DFT results

DFT (PBEsol) predicts that delafossite InAgO₂ (+1.6% (112̄0) biaxial strain) has a unit-cell parameter c of 19.12 Å, a mass density of 7.098 g cm⁻³, an average nearest-neighbor distance of 2.112 Å, a distance from silver to the closest atom in its first coordination shell of 2.088 Å, a distance from silver to the furthest atom in its first coordination sphere of 2.088 Å and a perpendicular strain ε_⊥ along the (112̄0) normal of -1.424 %. As measured, unstrained InAgO2 (3-layer polytype, R-3m) has a = 3.277, c = 18.887 Å (powder XRD).
evGW0@r2SCAN predicts that hexagonal SiC [P6̄m2] (ε_[0001] = -2%, uniaxial) has a calculated minimum direct band gap of 2.772 eV. As measured, unstrained SiC (cubic, F-43m) has a smallest direct gap of 6.0 eV (300 K).